1. Co4PtFe (No. 25): EAM (force field) B0 178 GPa
2. ordered Zr0.5Ti0.5Co (No. 123), P4/mmm chemical order, 33% hetero-pairs: PBEsol+DMFT (remark: doubtful: the result may owe much to the strain of another method's geometry) maximum long-time d-shell magnetic moment in the paramagnetic phase 0.289 Bohr magnetons, QP mass enhancement 1.389
3. Ta4VCo5 (No. 123): PBEsol formation energy per atom -0.1 eV per atom
4. Bi2S3 (P21/m): r²SCAN hole effective mass mh* harmonically averaged over directions 0.763 m0, optical transition energy (median) 3.724 eV
5. Y7Ni2TeSe (No. 44), +1% [001] uniaxial strain: HSE06 elastic strain energy 0.579 meV per atom, σ (uniaxial, tension positive) 0.672 GPa
6. HfRhAgSn (F-43m), on the lattice of TiRhAgSn: r²SCAN DOS within ~0.2 eV of EF 0.214 states/eV per atom, Fermi-surface average of vF 3.169 10⁵ m/s, elastic tensor component C11 204.9 GPa, elastic tensor component C12 215.1 GPa, elastic tensor component C44 88.21 GPa
7. Rb2SnClBr5 (No. 107): SCAN+rVV10 formation energy per atom -1.6 eV per atom
8. YRu2GaC (No. 63): PET-OMat-S (machine-learned potential) shear modulus (VRH average) 47.67 GPa, Hill-averaged Young's modulus 129.3 GPa, Poisson's ratio (Voigt–Reuss–Hill average) 0.357, vL (polycrystal) 5.241 km s⁻¹, shear sound speed (polycrystalline) 2.473 km s⁻¹, θD^el 329.6 K
9. CsRb3Cd4O2S4 (P1), on the lattice of CsRb3Cd4O2Se4: PBEsol hole effective mass mh* harmonically averaged over directions 0.798 m0
10. Pd5Hg (No. 12): PBEsol softest optical mode frequency at q = 0 (negative if unstable) 88.81 cm⁻¹
11. Ti3Co13 (P-6m2): PBEsol DOS within ~0.4 eV of EF 1.147 states/eV per atom, spin polarization P close to the Fermi level -38.66 %, maximum local spin moment 1.574 Bohr magnetons
12. Cu2GeP2 (No. 122): PET-OMAD-S (machine-learned potential) (remark: without LO-TO splitting) maximum zone-center phonon frequency (no LO-TO splitting) 402 cm⁻¹
13. KLiZnTe2 (No. 119): RPA@r2SCAN (remark: doubtful: it includes the strain energy of another functional's geometry) formation energy per atom -1.0 eV per atom
14. Ir8Te5S7 (P1), -1.2% biaxial strain in the (001) plane: r²SCAN optical transition energy (median) 2.495 eV, elastic strain energy 5.689 meV per atom, average in-plane stress (tensile positive) -4.035 GPa
15. Sr3V2O8 (No. 166), -0.75% [1-100] uniaxial strain: rSCAN calculated min. direct gap 4.176 eV; vs experiment: unstrained Sr3V2O8 (R-3m): optical gap = 3.75 eV (powder, diffuse reflectance edge)
16. Ti3RuZn2 (No. 123), +2% [001] uniaxial strain: HSE06 calculated bandgap 0.0 eV